Simulation summary

RuZnGa$_{2}$ (space group P4/mmm) / PET-OMAD-S (machine-learned potential) (remark: doubtful: it relaxed to a cell whose proportions differ from the given one's by over 8%; without LO-TO splitting) / highest zone-center phonon: 218 cm-1
PtSnS (space group Pca2$_{1}$) / DFT-PBEsol (remark: without LO-TO splitting) / highest zone-center phonon: 328 cm-1
Co2TaSi2 (space group I4/mmm) / AM05 (remark: without LO-TO splitting) / highest zone-center phonon: 585 cm-1
WC (tungsten monocarbide) (space group Cmcm) / DFT-HSE06 (remark: without LO-TO splitting) / highest zone-center phonon: 601 cm-1
Ba (elemental barium) (space group Cmcm) / PET-OMAD-S (machine-learned potential) (remark: without LO-TO splitting) / highest zone-center phonon: 81 cm-1
corundum divanadium trioxide (space group R$\bar{3}$c), (11$\bar{2}$0)-plane biaxial strain: -2% / DFT-r2SCAN (remark: doubtful; without LO-TO splitting) / highest zone-center phonon: 589 cm-1
SrPd (space group R$\bar{3}$m), cell parameters taken from SrCu / PET-MAD-S 1.6 (machine-learned potential) (remark: without LO-TO splitting) / highest zone-center phonon: 256 cm-1
Sn$_{2}$Ge$_{2}$Se$_{3}$Te (space group Pm), [010] axis strained uniaxially by +1.5% / r2SCAN+rVV10 (remark: without LO-TO splitting) / highest zone-center phonon: 211 cm-1
SrCaPtCu (space group F$\bar{4}$3m) / DFT-PBEsol (remark: without LO-TO splitting) / highest zone-center phonon: 184 cm-1
Pb$_{4}$SnS$_{4}$Se (space group R$\bar{3}$m), (0001)-plane biaxial strain: -2% / GAM (remark: without LO-TO splitting) / highest zone-center phonon: 222 cm-1
CuInBi (space group P6$_{3}$mc) / DFT-PBEsol (remark: without LO-TO splitting) / highest zone-center phonon: 155 cm-1
Mg$_{2}$Zn$_{3}$Se$_{4}$Te (space group Imm2), at a pressure of 4 GPa / DFT-r2SCAN (remark: without LO-TO splitting) / highest zone-center phonon: 357 cm-1
Zr$_{3}$TaC$_{2}$N$_{2}$ (space group R$\bar{3}$m), (0001)-plane biaxial strain: -3% / PET-OMat-S (machine-learned potential) (remark: without LO-TO splitting) / highest zone-center phonon: 659 cm-1
AgIn (space group C2/m) / DFT-PBEsol (remark: without LO-TO splitting) / highest zone-center phonon: 161 cm-1
AlZn$_{3}$ (space group R$\bar{3}$m) / DFT-r2SCAN (remark: without LO-TO splitting) / highest zone-center phonon: 263 cm-1
Pb$_{3}$SeTe$_{2}$ (space group Immm), cell parameters taken from Ba$_{3}$SeTe$_{2}$ / rev-vdW-DF2 (remark: without LO-TO splitting) / highest zone-center phonon: 78 cm-1
Sr$_{2}$IrCd (space group Cm), +2.25% biaxial (001) strain at constant perpendicular cell length / DFT-HSE06 (remark: without LO-TO splitting) / highest zone-center phonon: 153 cm-1
Ni$_{3}$ZnC (space group Pm$\bar{3}$m), (001)-plane biaxial strain: -0.8% / DFT-HSE06 (remark: without LO-TO splitting) / highest zone-center phonon: 583 cm-1
InHgBi$_{2}$As$_{2}$ (space group Pm) / DFT-PBEsol (remark: without LO-TO splitting) / highest zone-center phonon: 151 cm-1
L12 HfIr$_{3}$ / SOGGA (remark: without LO-TO splitting) / highest zone-center phonon: 184 cm-1
CdHg4SSeTe3 (space group Cm) / DFT-r2SCAN (remark: without LO-TO splitting) / highest zone-center phonon: 228 cm-1
SrPb$_{3}$S$_{4}$ (space group R$\bar{3}$m), [1$\bar{1}$00] axis strained uniaxially by -0.5% / DFT-r2SCAN (remark: without LO-TO splitting) / highest zone-center phonon: 251 cm-1
NbPt (space group P2/m), cell parameters taken from NbCu / PET-OMat-S (machine-learned potential) (remark: without LO-TO splitting) / highest zone-center phonon: 270 cm-1
Ba2LaO6Ru (space group P-1) / PET-OMat-S (machine-learned potential) (remark: not the ground state; without LO-TO splitting) / highest zone-center phonon: 704 cm-1
Mg$_{2}$CdZnSe$_{4}$ (space group P$\bar{4}$m2) / DFT-PBEsol (remark: without LO-TO splitting) / highest zone-center phonon: 327 cm-1
Pb$_{2}$CdS$_{3}$ (space group Immm), +4.5% biaxial (001) strain at constant perpendicular cell length / DFT-PBEsol (remark: without LO-TO splitting) / highest zone-center phonon: 212 cm-1
CaCdSi (space group P4/nmm) / DFT-PBEsol (remark: without LO-TO splitting) / highest zone-center phonon: 264 cm-1
InGaSe$_{2}$ (space group P3m1), at a pressure of 1 GPa / PET-MAD-S 1.6+D3(BJ) (machine-learned potential) (remark: without LO-TO splitting) / highest zone-center phonon: 272 cm-1
Zn$_{5}$NiO$_{6}$ (space group C2/m), shear strain of +3% between the [100] and [010] directions / DFT-HSE06 (remark: without LO-TO splitting) / highest zone-center phonon: 543 cm-1
kesterite-type copper zinc tin sulphide, [001] axis strained uniaxially by +1% / SevenNet-l3i5 (machine-learned potential) (remark: without LO-TO splitting) / highest zone-center phonon: 315 cm-1 [lab value: unstrained Cu2ZnSnS4 (I-4): highest zone-centre phonon = 352 cm⁻¹ (single crystal, polarised Raman scattering)]
BaSrLa$_{2}$Au$_{8}$ (space group Immm) / DFT-PBEsol (remark: without LO-TO splitting) / highest zone-center phonon: 135 cm-1
PN$_{2}$F$_{5}$ (space group P1) / vdW-DF2 (remark: without LO-TO splitting) / highest zone-center phonon: 2206 cm-1